{"compound": "Sr2TiPbO6", "space_group": "P4/mmm, #123", "method": "MACE-MPA-0 (machine-learned potential)", "bulk modulus B [GPa]": 136}
{"compound": "Ga5AlP6", "space_group": "Cm, #8", "system": "(001) plane strained biaxially by +2%", "method": "GLLB-SC", "average electron effective mass [m₀]": 0.19}
{"compound": "1T-hafnium(IV) sulfide", "system": "(0001) plane strained biaxially by +0.8%", "method": "GW (G0W0 from LDA)", "calculated band gap Eg [eV]": 1.93, "lab value": "unstrained HfS2 (1T layered, P-3m1): band gap 2.0 eV"}
{"compound": "Zr3Ge3N8", "space_group": "Imm2, #44", "method": "HSE06@PBE", "calculated band gap Eg [eV]": 1.73}
{"compound": "Mg2SnSiN4", "space_group": "Ama2, #40", "method": "DFT (PBEsol)", "average electron effective mass [m₀]": 0.20}
{"compound": "hexagonal tungsten monocarbide", "method": "DFT (PBE)", "softest optical mode frequency at q = 0 (negative if unstable) [cm⁻¹]": 579.0}
{"compound": "CrFePd6", "space_group": "I4mm, #107", "system": "uniaxial strain ε = +0.75% along [110]", "method": "DFT-LDA", "remark": "doubtful: the cells may be in different spin or electronic states, so their differences needn't come from the stated change", "near-Fermi-level density of states (DOS, window half-width ≈ 0.2 eV) [states/eV per atom]": 1.811, "spin polarization around the Fermi energy [%]": 22.86, "largest atomic spin magnetic moment [μ_B]": 2.431, "E_strain [meV atom⁻¹]": 3.914, "uniaxial stress (tension positive) [GPa]": 4.062}
{"compound": "Zn2Cl3Br", "space_group": "P3m1, #156", "method": "PBE+D3(BJ)", "V/N [Å³/atom]": 22.3}
{"compound": "antifluorite dilithium sulfide", "space_group": "Fm-3m, #225", "method": "PBE+D3", "remark": "without LO-TO splitting", "highest phonon wavenumber at q = 0 (without LO–TO splitting) [cm⁻¹]": 396, "lab value": "highest zone-centre phonon 373 cm⁻¹ (powder, Raman spectroscopy)"}
{"compound": "HfZrBi2Br2", "system": "two-dimensional structure", "method": "DFT (PBE)", "work function [eV]": 4.24}
{"compound": "Ga7AlAs6Sb2", "space_group": "Pm", "method": "MS2", "remark": "doubtful: it includes the strain energy of another functional's geometry", "formation enthalpy [eV atom⁻¹]": -0.28}
{"compound": "indium digermanate (In2Ge2O7)", "space_group": "Fd-3m, #227", "system": "(001) plane strained biaxially by +3.6%", "method": "GLLB-SC", "calculated band gap Eg [eV]": 2.39, "lab value": "unstrained In2Ge2O7 (C2/m): band gap 4.43 eV"}
{"compound": "CsBe2BO3F2", "space_group": "R32, #155", "method": "DFT (PBE)", "static k value": 5.3}
{"compound": "CaTi2S4", "space_group": "P2/m, #10", "method": "DFT-LDA", "remark": "doubtful: it includes the strain energy of another functional's geometry", "formation enthalpy [eV atom⁻¹]": -1.78}
{"compound": "HfNiGe2Si2", "space_group": "C2, #5", "method": "PET-OMat-S (machine-learned potential)", "softest optical mode frequency at q = 0 (negative if unstable) [cm⁻¹]": -32.03}
{"compound": "Fe3Ga3N4Cl4", "space_group": "Imm2, #44", "system": "(001) plane strained biaxially by +0.8%", "method": "MACE-MPA-0 (machine-learned potential)", "V/N [Å³/atom]": 15.3}